crystal & space group & case & functional & result & expt. \\
\hline
Hf2Ti4C3N3 & C2 & - & r²SCAN & length of lattice vector a 5.386 Å; unit-cell edge length b 9.303 Å; c-axis lattice parameter 5.395 Å & - \\
TaSiCSn & Pmm2, orthorhombic & Al substitutional on Ta, doped with 25% aluminum & PBEsol & length of lattice vector a 2.987 Å; unit-cell edge length b 3.156 Å; c-axis lattice parameter 7.163 Å; average distance from the dopant site to its 8 nearest neighbors 2.967 Å; volume change per atom 2.193 % & - \\
NbSTe & R3m, rhombohedral & - & PBE+D3(BJ) & length of lattice vector a 3.458 Å; c-axis lattice parameter 18.75 Å; mass per unit volume 6.482 g cm⁻³; average nearest-neighbor distance 2.569 Å; mean layer spacing 6.248 Å & - \\
YSc2In3N6 & C2/m & - & r²SCAN & length of lattice vector a 14.42 Å; unit-cell edge length b 3.314 Å; c-axis lattice parameter 6.519 Å; mass per unit volume 6.662 g cm⁻³; average nearest-neighbor distance 2.279 Å; interaxial angle β in the conventional cell 103.7 ° & - \\
cubic SrTiO3 & Pm-3m & Ta substituting for Ti, 1 in 8 & r²SCAN & length of lattice vector a 3.925 Å; average distance from the dopant site to its 6 nearest neighbors 1.966 Å; volume change per atom 1.389 % & - \\
Ga$_6$Te$_3$SeS$_2$ & - & free-standing 2D crystal & PBEsol & length of lattice vector a 6.676 Å; thickness d from the bottommost to the topmost atom 4.925 Å & - \\
beta1-ZnNi & P4/mmm, tetragonal & - & PBEsol & length of lattice vector a 2.669 Å; c-axis lattice parameter 3.228 Å & a = 3.87 Å (L1_0, face-centred tetragonal cell) \\
Al$_2$Ga$_3$InP$_6$ & Pmm2, orthorhombic & - & PBEsol & length of lattice vector a 3.901 Å; unit-cell edge length b 11.71 Å; c-axis lattice parameter 5.524 Å & - \\
ordered Mg$_{0.2}$Zn$_{0.8}$S$_{0.8}$Se$_{0.2}$ & R3m, rhombohedral & - & PBE & length of lattice vector a 3.915 Å; c-axis lattice parameter 48.38 Å; mass per unit volume 3.825 g cm⁻³; average nearest-neighbor distance 2.387 Å; shortest interatomic distance 2.358 Å & - \\
ReMoSe$_4$ & - & free-standing 2D crystal & PBEsol & length of lattice vector a 3.189 Å; unit-cell edge length b 5.682 Å; average nearest-neighbor distance 2.504 Å; thickness d from the bottommost to the topmost atom 3.590 Å; mean nearest-neighbour (NN) distance of selenium for a coordination number of 3 2.526 Å & - \\
D023 Al$_3$Hf & I4/mmm, tetragonal & - & r²SCAN & length of lattice vector a 3.976 Å; c-axis lattice parameter 17.06 Å & a = 3.988, c = 17.14 Å (powder X-ray diffraction) \\
skutterudite IrSb$_3$ & - & Si substitutional on Sb, site fraction 1/24 & r²SCAN & length of lattice vector a 9.290 Å; average distance from the dopant site to its 4 nearest neighbors 2.638 Å; volume change per atom -1.189 % & - \\